DFT results

[r2SCAN] cubic gold (Au) in Fm3̄m, No. 225, +1.2% uniaxial strain along [110]: volume = 17.5 Å³ per atom [measured: unstrained Au (Fm-3m): volume = 16.88 Å³/atom (293 K, diffraction)]
[r²SCAN+D3(BJ)+SOC] tetragonal In₄IrPt₃Sr₂ in P4̄m2, No. 115, at 1.5 GPa: density of states within about 0.2 eV of the Fermi level = 0.459 states/eV per atom
[SevenNet-l3i5 (machine-learned potential)] tetragonal CaCoMoO₆Sr in P4/n, No. 85: volume = 12.4 Å³ per atom
[r2SCAN] cubic Co₂Rh in Fd3̄m, No. 227: elastic constant C44 = 113.2 GPa, largest spin moment on one atom = 2.105 μB, Poisson's ratio (Hill average) = 0.312, longitudinal speed of sound in a polycrystal = 5.968 km/s, transverse speed of sound in a polycrystal = 3.122 km/s, elastic Debye temperature = 452.2 K
[HISS] α-oxygen: calculated band gap = 5.54 eV
[r²SCAN+SOC] Ti3C2 in P-3m1: energy of formation = -0.90 eV per atom
[PBEsol+D3(BJ)] tetragonal Al₄As₂GaSb₃ in I4̄m2, No. 119 (remark: doubtful: it includes the strain energy of another functional's geometry): energy of formation = -0.13 eV per atom
[EAM (force field)] hexagonal Al₃PtTaTi in P6̄m2, No. 187 (remark: doubtful: it relaxed to a cell whose proportions differ from the given one's by over 8%): volume = 16.7 Å³ per atom
[PET-OMat-S (machine-learned potential)] MnAs in P63/mmc: volume = 15.8 Å³ per atom [measured: MnAs (Pnma): volume = 16.73 Å³/atom (diffraction)]
[HSE06] WC-type tantalum carbide in P6̄m2, No. 187: bulk modulus = 315 GPa [measured: TaC (Fm-3m): bulk modulus = 330 GPa (298 K, isothermal)]
[r2SCAN] tetragonal GaKPbS₄ in I4̄, No. 82: density = 3.543 g/cm³, mean distance to the nearest neighbour = 2.438 Å, lattice constant a = 6.870 Å, lattice constant c = 8.823 Å, mean distance from the Pb site to its 4 nearest neighbours = 2.513 Å
[r²SCAN+D3(BJ)] orthorhombic Cd₂SSe₂TeZn₂ in Amm2, No. 38: calculated band gap = 0.85 eV